Crystal  Space group  System  observed  Method  Remark  Result
Nb₄Pt  Fmmm  -  -  rev-vdW-DF2  -  density of states within about 0.4 eV of the Fermi energy 0.982 states/eV per atom
Sc₁₂ZnIn₃  P4/mmm  substitutional magnesium impurity at the indium site (MgIn) (site 2 of 2), sublattice concentration 1/6  -  HSE  -  density of states within about 0.4 eV of the Fermi energy 1.117 states/eV per atom
cubic antiperovskite PdCu₃N  -  -  -  HSE  doubtful: the k-points may have missed a band edge, or a crossing of bands  density of states within about 0.4 eV of the Fermi energy 0.050 states/eV per atom
PtCuAl6  P4/mmm  Ga substituting for Al (site 1 of 3), 1 in 24  -  r²SCAN  -  density of states within about 0.4 eV of the Fermi energy 0.336 states/eV per atom
Pt₂Si  P31m  substitutional tungsten impurity at the platinum site (WPt) (4-fold site), sublattice concentration 1/18  -  MS-PBEl  -  density of states within about 0.4 eV of the Fermi energy 0.351 states/eV per atom
Fe10GaSn5  Immm  -  -  r²SCAN  -  density of states within about 0.4 eV of the Fermi energy 0.666 states/eV per atom; electron spin polarization in an energy window around EF -62.80 %; maximum local spin moment 2.845 Bohr magnetons
ZrTi₆Sb₆  P6/mmm  substitutional magnesium impurity at the titanium site (MgTi), sublattice concentration 1/12  -  HISS  -  density of states within about 0.4 eV of the Fermi energy 0.316 states/eV per atom
IrPdNi₄Ge₄Si₂  I4mm  -  -  HSE  -  density of states within about 0.4 eV of the Fermi energy 0.334 states/eV per atom; Voigt–Reuss–Hill shear modulus 41.78 GPa; aggregate Young's modulus Y (VRH) 115.3 GPa; max. Γ phonon freq. (computed cell) 394.1 cm⁻¹; VRH Poisson's ratio 0.379; longitudinal wave speed cL in a polycrystal 4.917 km/s
Au₅In₆Sb₄  P1  -  -  HSE12s  -  density of states within about 0.4 eV of the Fermi energy 0.331 states/eV per atom
Ti₂CAs  R3̄m  substitutional niobium impurity at the titanium site (NbTi), sublattice concentration 1/14  -  r²SCAN  -  density of states within about 0.4 eV of the Fermi energy 0.528 states/eV per atom
LaPtSn₂  P2₁/m  substitutional potassium impurity at the lanthanum site (KLa) (15-fold site), sublattice concentration 1/8  -  GGA-PBEsol  -  density of states within about 0.4 eV of the Fermi energy 0.383 states/eV per atom
hcp Ni  -  -  Ni (Fm-3m): ordered moment 0.6 μB (for Ni, reduced to saturation at 0 K)  r²SCAN  -  density of states within about 0.4 eV of the Fermi energy 1.394 states/eV per atom; electron spin polarization in an energy window around EF -78.94 %; maximum local spin moment 0.782 Bohr magnetons
Ta₃WC₄  C2/m  -  -  GGA-PBEsol  -  density of states within about 0.4 eV of the Fermi energy 0.344 states/eV per atom
Rh₃NiAl₄  P4/mmm  substitutional copper impurity at the rhodium site (CuRh) (14-fold site), sublattice concentration 1/12  -  GGA-PBEsol  -  density of states within about 0.4 eV of the Fermi energy 0.357 states/eV per atom
Zr₃O  P6₃22  substitutional niobium impurity at the zirconium site (NbZr), sublattice concentration 1/18  -  r²SCAN  -  density of states within about 0.4 eV of the Fermi energy 0.627 states/eV per atom
Sc₃MnS₆  R3  substitutional yttrium impurity at the scandium site (YSc) (site 1 of 3), sublattice concentration 1/9  -  r2SCAN+rVV10  -  density of states within about 0.4 eV of the Fermi energy 0.254 states/eV per atom; electron spin polarization in an energy window around EF 98.53 %; M_tot per cell 12 Bohr magnetons; maximum local spin moment 4.046 Bohr magnetons
Sc₄ZrCu  P4/mmm  -  -  GGA-PBEsol  -  density of states within about 0.4 eV of the Fermi energy 1.333 states/eV per atom
TaPdCu₄  F4̄3m  substitutional tungsten impurity at the tantalum site (WTa), sublattice concentration 1/4  -  r²SCAN  doubtful: the average over energy may be far from the value at the Fermi level itself, and can even change the other way  density of states within about 0.4 eV of the Fermi energy 0.471 states/eV per atom
1T-TiTe₂  P3̄m1  substitutional gallium impurity at the titanium site (GaTi), sublattice concentration 1/9  -  rev-vdW-DF2  -  density of states within about 0.4 eV of the Fermi energy 0.545 states/eV per atom
delafossite PtCoO₂  -  -  -  AM05  -  density of states within about 0.4 eV of the Fermi energy 0.302 states/eV per atom
Zr₂Ta₂WC₅  C2/m  neutral zirconium-site vacancy (VZr), supercell of 30 atoms  -  GGA-PBEsol  -  density of states within about 0.4 eV of the Fermi energy 0.302 states/eV per atom
D88 Zr₅Si₃  -  substitutional niobium impurity at the zirconium site (NbZr) (8-fold site), sublattice concentration 1/20  -  GGA-PBEsol  -  density of states within about 0.4 eV of the Fermi energy 0.523 states/eV per atom
HfZrCS  P6̄m2  substitutional fluorine impurity at the sulfur site (FS) (next to 6 Hf), sublattice concentration 1/8  -  HSE  -  density of states within about 0.4 eV of the Fermi energy 0.235 states/eV per atom
Mo₄Co₃  Cmmm  -  -  OFR2  -  density of states within about 0.4 eV of the Fermi energy 1.090 states/eV per atom